crystal, symmetry, system, theory, remark, atomic volume [Å3/atom], lab value
Be3ZnS3Se, P3m1, -, DFT-PBEsol, -, 16, -
cubic LiRuSnTa, "F-43m, cubic", -, SCAN, -, 15, -
tetragonal Al2Ru, "I4/mmm, tetragonal", -, r²SCAN-L, -, 14, -
rhombohedral Ca4ClHN2, "R-3m, rhombohedral", -, DFT-r2SCAN, -, 17, -
monoclinic ordered Cs0.5Rb0.5Al0.5Ga0.5S2, "C2, monoclinic", -, r²SCAN+SOC, -, 30, -
tetragonal CNZr4, "I-4m2, tetragonal", -, DFT-PBEsol, -, 16, -
tetragonal HfPtRhSi, "I-4m2, tetragonal", -, optB86b-vdW, -, 15, -
rutile tin dioxide, -, biaxially strained by +1.2% in the (110) plane, PBEsol+D3, -, 12, unstrained SnO2 (P42/mnm): volume 11.91 Å³/atom (diffraction)
TaPt5, C2/m, -3% biaxial strain in the (001) plane, DFT-HSE06, -, 15, -
cubic Hf4N, "Pm-3m, cubic", uniaxially strained by -0.75% along [001], DFT-PBEsol, -, 18, -
rhombohedral Ga4HgP4Te, "R3m, rhombohedral", -, PET-OMat-S (machine-learned potential), -, 23, -
Y2ZrN3, P-3m1, at 16 GPa, DFT-PBEsol, -, 12, -
rhombohedral vanadium diboride, "R-3m, rhombohedral", -, DFT-r2SCAN, -, 8, "VB2 (P6/mmm): volume 7.93 Å³/atom (295 K, diffraction)"
orthorhombic As5In6Sb, "Pmm2, orthorhombic", -, PET-OMat-S+D3(BJ) (machine-learned potential), -, 30, -
BaCuZnAl, R3m, -, DFT (LDA), -, 22, -
2H-TaS2, P63/mmc, -1.5% biaxial strain in the (0001) plane, r²SCAN+D3(BJ), -, 19, unstrained TaS2 (P63/mmc): volume 19.18 Å³/atom (diffraction)
ZrAuAl, P63/mmc, +1.5% uniaxial strain along [11-20], HSEsol, -, 18, -
WPt3Cu2, P4/mmm, -, DFT-r2SCAN, -, 14, -
TaNb3Au6, Amm2, -, DFT-r2SCAN, -, 17, -
L12 NiPt3, Pm-3m, -, MACE-MPA-0 (machine-learned potential), -, 15, -
orthorhombic silicon diselenide, "Ibam, orthorhombic", at p = 2 GPa, DFT (LDA), doubtful: it relaxed to a cell whose proportions differ from the given one's by over 8%, 24, SiSe2 (Ibam) at ambient pressure: volume 28.25 Å³/atom (diffraction)
trigonal C3NbSiW, "P3m1, trigonal", biaxially strained by +0.8% in the (10-10) plane, DFT-HSE06, -, 12, -
Ga4P3Bi, P-43m, -, DFT-PBEsol, -, 23, -
rhombohedral BiSbSe5Sn2, "R3m, rhombohedral", -, r²SCAN+rVV10, -, 28, -
orthorhombic FeGaInMn, "Pmmm, orthorhombic", biaxially strained by -1% in the (010) plane, DFT-HSE06, -, 16, -
orthorhombic BaMg2O3, "Immm, orthorhombic", -, optB86b-vdW, -, 13, -
monoclinic AsSb5Y3Zr3, "Cm, monoclinic", -, DFT-PBEsol, -, 25, -
cubic CoNiZnZr, "F-43m, cubic", -, optB88-vdW, -, 14, -
tetragonal Ca2EuGaZn2, "I4/mmm, tetragonal", -, DFT-r2SCAN, -, 25, -
tetragonal MgPScY2, "P4/mmm, tetragonal", -, DFT-PBEsol, -, 27, -
orthorhombic BiCuO4, "Cmmm, orthorhombic", biaxially strained by +0.5% in the (001) plane, DFT-r2SCAN, -, 12, -
tetragonal manganese aluminum, "P4/mmm, tetragonal", at p = 15 GPa, rVV10, -, 12, -